Calculated properties

WC predicts that the Se(N) defect (next to 1 Al, 3 Sc and 2 Y) in YSc4AlN6 in Cm (sublattice concentration 1/12) has a calculated widest gap near the Fermi level of 0.328 eV and a calculated gap between filled and empty levels of 0.000 eV.

rMS-RPBEl predicts that the (100) surface of AgHg2AlSe4 in I-42m (6.0 Å film) has an ionization potential of 5.96 eV.

HSE06 gives a (10-10)-oriented surface of YNi2Ge in P6_3/mmc (7.0 Å thin film) (remark: doubtful: it includes the strain energy of another functional's geometry) a surface energy of 1.92 J/m2.

PBEsol predicts that the Sb(Si) defect in MnFeSi2 in Fm-3m (sublattice concentration 1/16) has a lattice constant a of 5.547 Å, a mean distance from the doped site to its 8 nearest neighbours of 2.465 Å and a change in volume per atom of 2.836 %.

PET-MAD-S 1.6 (machine-learned potential) predicts that SrPt2In3 in Cmcm has a volume of 22.6 Å³/atom.

LDA predicts that the Pb(Mg) defect in ordered Mg0.5Zn0.5Ag in Fm-3m (sublattice concentration 1/8) (remark: doubtful: it includes the strain energy of another functional's geometry) has a substitution energy of 1.71 eV.

LAK gives the neutral V(Sn) defect (next to 4 Se and 2 Te) in PbSnSeTe in Pmm2 (supercell of 32 atoms) a calculated gap between filled and empty levels of 0.000 eV.

PET-OMAD-S (machine-learned potential) gives TiTa2C2 in C2/c (remark: without LO-TO splitting) a highest zone-center phonon of 734 cm-1.

r2SCAN gives the Zr(La) defect (next to 4 Ag, 6 La and 4 Zn) in La4AgZn3 in P4/mmm (sublattice concentration 1/16) a lattice constant a of 3.688 Å, a lattice constant c of 15.21 Å, a mean distance from the doped site to its 14 nearest neighbours of 3.300 Å and a change in volume per atom of -3.492 %.

PBEsol gives Al4Zr3O12 in R-3 a formation energy of -3.18 eV/atom.

PBEsol+DMFT gives Mn3Sn2Se2 in R-3m a largest lasting moment of a d shell in the paramagnet of 2.231 μB and a largest instantaneous moment of a d shell of 2.770 μB.

PET-OMat-S (machine-learned potential) predicts that PdCd in P4/mmm has a volume of 17.6 Å³/atom. In experiments on PdCd (P4/mmm), the volume is 16.64 Å³/atom (diffraction).

r²SCAN+D4 predicts that the Sb(Al) defect (4-fold site) in sillimanite (Al2SiO5) (sublattice concentration 1/8) has a calculated widest gap near the Fermi level of 3.236 eV and a calculated gap between filled and empty levels of 3.236 eV. Experimentally, undoped Al2SiO5 (Pnma) has a band gap of 9.1 eV (single crystal, XPS valence edge plus core-level electron energy loss onset).

HSE06 predicts that the (101) surface of PdFeOTe in P4/nmm (10.5 Å film) (remark: doubtful: the cells may differ in a second way, such as a distortion that only some of them made, so their differences needn't come from the stated change) has a magnetic moment of 1.04 μB/atom.

r²SCAN+SOC predicts that the Nb(V) defect (site 2 of 8) in V2IrCoGe2 in Pm (sublattice concentration 1/16) (remark: doubtful: it includes the strain energy of another functional's geometry) has a substitution energy of -0.19 eV.

HSE06 predicts that CsRbK2Lu4P4O2 in Amm2 has an energy of mixing from RbKLu2P2O and CsKLu2P2O in the I4mm structure of 2.070 meV/atom.